First-principles data

- strontium silver zinc silicide SrAgZnSi2 [No. 119]: PBEsol bulk elastic modulus 79 GPa
- AlIn4N2As3(11-20) surface [No. 160], 5.9-Å-thick slab: PBEsol surface formation energy 0.57 J/m^2
- Sc5SbTe5 [No. 2]: r2SCAN+SOC electronic DOS in a window of about ±0.4 eV centered on the Fermi energy 0.431 states/eV per atom
- CaBSi [P-6m2]: PBEsol electronic DOS in a window of about ±0.4 eV centered on the Fermi energy 0.313 states/eV per atom
- intermetallic Co2NiCu2(10-11) surface [No. 166], 8.5-Å-thick slab: PBEsol electronic DOS in a window of about ±0.2 eV centered on the Fermi energy 1.017 states/eV per atom, spin polarization P close to the Fermi level -67.38 %, max. atomic spin moment ms 1.841 μB
- ordered GaAs0.6Sb0.4 [No. 8], Ge_Sb defect, 1-in-6 replacement: r2SCAN+SOC (remark: doubtful: it includes the strain energy of another functional's geometry) ΔE_sub 0.52 eV
- intermetallic Hf5Mn4Ru(110) surface [No. 123], 6.7-Å-thick slab: r2SCAN electron work function 4.24 eV
- BaTiO3 (barium metatitanate) [No. 20], Ca_Ba defect (site 1 of 2), 1-in-6 replacement: HSE06 (remark: doubtful: it includes the strain energy of another functional's geometry) ΔE_sub 0.53 eV
- tantalum niobium silicide TaNb2Si6 [No. 21], (001) surface plane, 19.7-Å-thick slab: MS-B86bl electron work function 3.96 eV
- ScGeSb3Te7 [No. 156], Zn_Sb defect (site 3 of 3), 1-in-9 replacement: B1WC theoretical largest spacing between adjacent energy levels near the Fermi level 0.702 eV, theoretical energy of the lowest unoccupied state relative to the highest occupied state 0.000 eV
- Hf2ZrSe3S3 [No. 8]: SevenNet-0+D3(BJ) (machine-learned potential) bulk elastic modulus 34 GPa
- intermetallic HfTa5Mo4(110) surface [No. 123], 4.5-Å-thick slab: r2SCAN (remark: doubtful) electronic DOS in a window of about ±0.2 eV centered on the Fermi energy 1.065 states/eV per atom
- intermetallic TiCu2Al4(11-20) surface [No. 160], 7.0-Å-thick slab: HSE06 electronic DOS in a window of about ±0.2 eV centered on the Fermi energy 0.355 states/eV per atom
- platinum silver sulfide Pt2AgS4 [No. 141]: r2SCAN+rVV10+SOC electronic DOS in a window of about ±0.4 eV centered on the Fermi energy 0.537 states/eV per atom
- Fr4OCl2 [I4/mmm], (100) surface, 14.5 Å film: HISS (remark: doubtful: it includes the strain energy of another functional's geometry) surface formation energy 0.08 J/m^2
- lanthanum copper oxide La2Cu2O5 [No. 55], (100) surface plane, 5.4-Å-thick slab: r2SCAN+SOC electron work function 3.62 eV
- intermetallic Ti7Rh(010) surface [No. 71], 11.2-Å-thick slab: PBEsol electron work function 4.41 eV
- intermetallic ScPd14Au [No. 123], V_Pd⁰ defect (site 2 of 5), pure-element reservoirs, 32-atom supercell: SevenNet-0 (machine-learned potential) defect formation energy 0.85 eV
- Zn4SSe2Te [R3m], (11-20) surface, 8.0 Å film: rev-vdW-DF2 E_vac − E_VBM 5.66 eV
- Hf3WSc2YN8 [No. 12]: OFR2 (remark: doubtful: it includes the strain energy of another functional's geometry) ΔEf -1.77 eV per atom
- Cd4ZnSe5 [R3m], (11-20) surface, 8.5 Å film: HSE06 theoretical energy band gap 2.31 eV
- intermetallic Nb4Ni(010) surface [No. 69], 8.6-Å-thick slab: SOGGA electron work function 4.26 eV
- Mo3Ru5 [P-6m2], Fe substituting for Mo (site 2 of 2), 16.7% Fe: WC electronic DOS in a window of about ±0.4 eV centered on the Fermi energy 0.987 states/eV per atom
- D03 Fe3Ge: r2SCAN electronic DOS in a window of about ±0.4 eV centered on the Fermi energy 0.724 states/eV per atom, spin polarization P close to the Fermi level -43.94 %, max. atomic spin moment ms 2.599 μB; vs experiment: Fe3Ge (Pm-3m): ordered moment 2.2 μB (for Fe, by magnetisation measurements)
- K2NiF4-type dibarium stannate, Au_Sn defect, 1-in-5 replacement: PBEsol theoretical largest spacing between adjacent energy levels near the Fermi level 1.142 eV, theoretical energy of the lowest unoccupied state relative to the highest occupied state 0.121 eV
- titanium iron platinum antimonide Ti2FePtSb2 [No. 122]: MACE-MPA-0 (machine-learned potential) lowest optical-branch frequency at the BZ center (negative for an imaginary mode) 90.17 1/cm
- intermetallic Hf2IrPd, (001) thin film, thickness ≈ 9 Å, indices referred to the ordered cell, Co substituted for the outermost Ir: HISS electronic DOS in a window of about ±0.2 eV centered on the Fermi energy 0.561 states/eV per atom
- titanium niobium nitride TiNb2N3 [No. 187], H_N defect (site 2 of 3), x_H = 5.56%: PBEsol electronic DOS in a window of about ±0.4 eV centered on the Fermi energy 0.381 states/eV per atom
- Tl2ZrS3 [P21/m]: HSE06 theoretical largest spacing between adjacent energy levels near the Fermi level 1.421 eV, theoretical energy of the lowest unoccupied state relative to the highest occupied state 1.421 eV
- intermetallic LaCoNi [No. 187], Co_Ni⁰ defect, calculated in a cell of 24 atoms: PBEsol average nearest-neighbor outward relaxation at the defect site -0.062 Å, displacement d_max of the most displaced host atom 0.062 Å
- Cd3PbSe2TeS [No. 42]: HSE06 ΔEf -0.59 eV per atom
- LiH2SeI [No. 51], V_I⁰ defect, pure-element reservoirs, 40-atom supercell: PBEsol defect formation energy 2.87 eV